DFT results

Crystal	Symmetry	Case	expt.	Functional	Remark	Volume [Å³/atom]
ZrNiCuAl	F-43m	biaxially strained by +0.75% in the (001) plane	-	r²SCAN	-	14.5
FrTlBr2	R-3m	-	-	B3PW91	-	45.6
BaScAgTe2Se	Cmcm	-	-	SG4	-	27.2
C	Fd-3m	-1.5% uniaxial strain along [110]	unstrained C (Fd-3m): volume 5.67 Å³/atom (313 K, diffraction)	PBEsol	-	5.5
SrThCl6	R-3	-	-	PET-MAD-S 1.6 (machine-learned potential)	-	32.9
ferroselite (iron diselenide)	-	-	volume 16.58 Å³/atom (diffraction)	PBEsol	-	15.9
AgF (silver fluoride)	P63/mmc	biaxially strained by -1.2% in the (0001) plane	unstrained AgF (Fm-3m): volume 14.89 Å³/atom (diffraction)	PET-OMat-S (machine-learned potential)	-	15.0
AlGaSe5	I-4	-	-	MS0	-	25.8
Au2ZnGeS3Te	Cm	-	-	SevenNet-0 (machine-learned potential)	doubtful: it relaxed to a cell whose proportions differ from the given one's by over 8%	25.5
ordered CSi0.5Ge1.5	Imm2	-	-	r²SCAN	-	15.4
Ga4SiGe3Te4	Cm	-	-	vdW-DF	-	31.4
Ti (titanium)	P6/mmm	-	Ti (P63/mmc): volume 17.64 Å³/atom (diffraction)	MS-PBEl	-	17.2
InAl3Sb2As2	P3m1	-	-	PBEsol	-	27.1
Sc2AlN3	I4/mmm	biaxially strained by +1% in the (001) plane	-	MACE-MPA-0 (machine-learned potential)	-	10.8
La3YO4Br2I2	I4mm	-	-	LDA	-	21.8
ZrHf2S2Se4	P3m1	-	-	LDA	-	22.6